Within LDA, Ge8H19AlCl2N2 in P21, No. 4 is found to have an energy of formation of -0.22 eV per atom.
Within DD-r²SCANH, GeO2 (germanium dioxide) in I41/amd, No. 141 is found to have a theoretical band gap of 5.99 eV. When GeO2 (rutile, P42/mnm) is measured, the band gap is 4.6 eV (single crystal, spectroscopic ellipsometry).